Computed values

BeHgTe₅Zn₃ (Imm2, No. 44), (100) surface, 4.3 Å thick film by N12 (remark: doubtful: it includes the strain energy of another functional's geometry) -> γ_surf 0.14 J m-2
Ge2SSe (P21/c), sheet, 2 layers by HSE12 -> calculated energy gap 2.09 eV; vs experimental value: bulk Ge2SSe (alloy, Pnma): band gap = 1.28 eV (optical absorption)
PtS (P4₂/m, No. 84), Lu atom occupying a Pt lattice site (site 1 of 3), 1 of 16 replaced by DFT-LDA (remark: doubtful: it includes the strain energy of another functional's geometry) -> energy of substitution -2.57 eV
CoGeNb (Pnma, No. 62), (001) surface, 7.1 Å thick film by vdW-DF3-opt2 -> work function 4.36 eV
perovskite CaO₃Ru by SevenNet-0 (machine-learned potential) -> cell volume per atom 11.8 A^3/atom; vs experimental value: volume = 11.29 Å³/atom (diffraction)
B3 BeTe by GGA-PBEsol -> polycrystalline P-wave velocity 4.723 km s⁻¹, v_t (polycrystal) 2.819 km s⁻¹, Debye temperature derived from elastic moduli 331.5 K
Au₃Sn₂Sr (C2/m, No. 12), (100) surface, 8.3 Å thick film by GGA-PBEsol -> calculated energy gap 0.00 eV
ordered Mg₀.₂Cd₀.₄Hg₀.₄Te (Cm, No. 8), Au atom occupying a Hg lattice site (site 1 of 2), 1 of 6 replaced by HSE06 hybrid DFT -> calculated largest gap near E_F 0.959 eV, calculated gap between the highest occupied and lowest unoccupied levels 0.000 eV
ordered Ta₀.₅Nb₀.₅C (R3m, No. 160), O atom occupying a C lattice site (site 2 of 8), 12.5% O substitution by GGA-PBEsol -> density of electronic states g(E) within roughly 0.4 eV on either side of the Fermi level 0.365 states/eV per atom
AlGa₂Li₃O₆ (C2/m, No. 12), Ni atom occupying a Li lattice site (site 2 of 2), 1 of 12 replaced by r2SCAN meta-GGA -> a 5.023 Å, unit-cell parameter b 8.603 Å, length of lattice vector c 5.150 Å, average bond length at the dopant site (6 nearest neighbors) 2.194 Å, relative change in mean atomic volume 1.583 %
GaSiZr₄, (101) slab, thickness: approx. 8 Å, indexing: ordered cell, substitution: Cd for outermost Ga by GGA-PBEsol -> work function 3.71 eV
cation-ordered rock salt Li₃NbO₄, Sn atom occupying a Nb lattice site, 1 of 4 replaced by DFT-LDA (remark: doubtful: it includes the strain energy of another functional's geometry) -> energy of substitution 6.90 eV
CaPdRhY (F4̄3m, No. 216), neutral Pd vacancy, 32 atoms per supercell by HSE06 hybrid DFT -> density of electronic states g(E) within roughly 0.4 eV on either side of the Fermi level 0.364 states/eV per atom
CsMgTlCl6 (P312), Se substituting for Cl, 1 in 18 by GGA-PBEsol -> cell spin magnetic moment 1 μB, largest on-site spin moment 0.637 μB
InOY₃ (Pm3̄m, No. 221), Sn atom occupying an In lattice site, 1 of 8 replaced by SCAN -> density of electronic states g(E) within roughly 0.4 eV on either side of the Fermi level 0.677 states/eV per atom
fluorite-type F₂Ra, (111) surface, 11.0 Å thick film by mBEEF -> calculated energy gap 6.29 eV
CaI₆Sr₂ (C2/m, No. 12) by TASK (remark: doubtful) -> conduction-band effective mass 0.81 m_e
V2MnRu3 (P4/mmm), (110) surface, 8.5 Å film by GGA-PBEsol (remark: not the ground state) -> net spin moment 0.58 Bohr magnetons per atom
As₂BiY₃ (P3̄m1, No. 164), (101̄0) surface, 14.3 Å thick film by GGA-PBEsol -> work function 3.97 eV
ordered Ba₀.₅Ca₀.₅Ni₂Ge (P6̄m2, No. 187), (112̄0) surface, 8.1 Å thick film by HSE12s -> calculated energy gap 0.00 eV
In₅RbS₈ (C2/m, No. 12), P atom occupying a S lattice site (site 4 of 4), 1 of 16 replaced by HSE06 hybrid DFT (remark: doubtful) -> calculated largest gap near E_F 1.078 eV
PtRu (P4/mmm, No. 123), (110) surface, 7.6 Å thick film by PET-OMat-S (machine-learned potential) -> γ_surf 2.42 J m-2
Ni6ZnSn (P-6m2), neutral Zn-on-Ni antisite (site 2 of 2), 24-atom cell by r2SCAN meta-GGA -> average outward movement of the atoms coordinating the defect site 0.017 Å, maximum host-atom displacement Δr_max 0.081 Å
MgAg2SiSSe3 (Cm), (010) surface, 16.2 Å film by HSE06 hybrid DFT -> calculated minimum direct band gap 2.256 eV